DFT results

| compound | symmetry | case | functional | volume [Å³/atom] | experimental value |
|---|---|---|---|---|---|
| trigonal Al5As3InP3 | P3m1 | - | DFT-PBEsol | 22.4 | - |
| triclinic C12H8N2Te4 | P-1 | (001)-plane biaxial strain: +1% | HSE06+D3(BJ) | 12.7 | - |
| rhombohedral Lu6O12Te | R-3 | - | DFT-r2SCAN | 12.9 | - |
| In3Ga2As5 | C2 | -1.2% biaxial strain in the (100) plane | DFT-r2SCAN | 25.7 | - |
| rhombohedral Al3Mg2Rh | R-3m | under an applied pressure of 10 GPa | HSEsol | 15.1 | - |
| rhombohedral strontium zinc oxide (SrZnO2) | R-3m | (10-10)-plane biaxial strain: -2% | DFT-PBEsol | 18.2 | unstrained SrZnO2 (Pnma): volume 13.90 Å³/atom (diffraction) |
| rhombohedral As2Cs5Cu | R-3m | - | DFT-r2SCAN | 39.3 | - |
| monoclinic As5Ga | Cc | under an applied pressure of 8 GPa | r2SCAN+D3(BJ) | 18.7 | - |
| orthorhombic Co2Ga5Sr | Immm | - | DFT-r2SCAN | 17.4 | - |
| wurtzite-derived Mg2N3P | - | under uniaxial strain of -1.2% in the [010] direction | PET-OMAD-S (machine-learned potential) | 10.8 | unstrained Mg2N3P (Cmc21): volume 10.87 Å³/atom (diffraction) |
| hexagonal AuC2GeMo4 | P-6m2 | - | DFT-PBEsol | 13.4 | - |
| tetragonal O4UY | P4/mmm | (001)-plane biaxial strain: +1.6% | DFT-PBEsol | 12.6 | - |
| rhombohedral Cu6Rh | R-3m | - | DFT-PBEsol | 11.8 | - |
| AlB2-type hafnium diboride | P6/mmm | under uniaxial strain of +2% in the [1-100] direction | DFT-r2SCAN | 10.0 | unstrained HfB2 (P6/mmm): volume 9.90 Å³/atom (diffraction) |
| CdPb4Se3Te2 | Cm | - | r2SCAN+rVV10 | 29.6 | - |
| CuPt-ordered InGaSb2 | R3m | - | LAK | 34.1 | - |